Computed values

crystal  symmetry  experimental value  method  remark  magnetic moment per atom [μB/atom]
hexagonal YCl₃  P6₃/mmc, #194  -  r2SCAN+rVV10  -  0.00
monoclinic Li₃Ni₂CoO₆  C2, #5  -  r²SCAN  -  0.00
tetragonal Cu₅O₈  I4̄m2, #119  -  r²SCAN  -  0.00
monoclinic NbI₃Br  C2/m, #12  -  r2SCAN+D4  -  0.00
monoclinic K₃Mn₂Ge₂O₈  C2, #5  -  GGA-PBE  -  0.60
Heusler Ni₂MnSn  Fm3̄m, #225  saturation moment per atom 1.012 μB (saturation magnetisation)  r²SCAN  -  1.11
rhombohedral MnWF₆  R3̄, #148  -  r2SCAN+U  -  0.38
antiperovskite Lu₃InN  Pm3̄m, #221  -  GGA-PBE  -  0.00
hexagonal LaTc₃Si₂  P6/mmm, #191  -  r²SCAN  -  0.33
Ba3Mn2O5(OH)2  C2  -  r2SCAN+rVV10  -  0.00
monoclinic Na₃Nb₃O₆(BO₃)₂  Cm, #8  -  r²SCAN  -  0.00
CeGdPt  Pnma  -  r²SCAN  -  0.00
orthorhombic FeCo₂  Pnma, #62  -  GGA-PBE  -  2.05
orthorhombic CaMgTe₂  Pna2₁, #33  -  GGA-PBE  -  0.00
rhombohedral KLaF₄  R3̄m, #166  -  vdW-DF3-opt2  -  0.00
hexagonal FePd₃  P6₃/mmc, #194  FePd3 (Cu3Au type, Pm-3m): saturation moment per atom 1.1 μB (polycrystal, atomically ordered, extrapolated to 0 K, magnetisation)  r²SCAN  -  1.07
orthorhombic CaLa₃Co₃C₃  Imm2, #44  -  r²SCAN  -  0.00
monoclinic Mg₃TeS₂  Cc, #9  -  r2SCAN+rVV10  -  0.00
monoclinic SrTeO₂F₄  P2₁/m, #11  -  r²SCAN  -  0.00
Sn5O6  P21/c  -  r2SCAN+rVV10  -  0.00
hexagonal LiCu₂Sn  P6₃/mmc, #194  -  r²SCAN  -  0.00
hexagonal Rb₂Te  P6̄2m, #189  -  r2SCAN+rVV10  -  0.00
orthorhombic K₂NaScSb₂  Ibam, #72  -  r²SCAN  -  0.00
NaTaSb2O6  P-31c  -  r²SCAN  -  0.00
rhombohedral MnFe₂TiO₆  R3, #146  -  r2SCAN+U  -  0.50
tetragonal Li₅Yb₂SnBi₂  I4mm, #107  -  r2SCAN+rVV10  -  0.03
hexagonal ErPtIn  P6̄2m, #189  -  GGA-PBE  4f moments left out  0.00
orthorhombic BaSrNp₂O₆  Cmmm, #65  -  r²SCAN  -  0.00
tetragonal ErZnAsO  P4/nmm, #129  -  r²SCAN  4f moments left out  0.00
SrAg2O4  I41/a  -  r²SCAN  -  0.00
cubic KPaSe₃  Pm3̄m, #221  -  r2SCAN+rVV10  -  0.00
hexagonal LuHfTaO₆  P6̄, #174  -  r²SCAN  -  0.00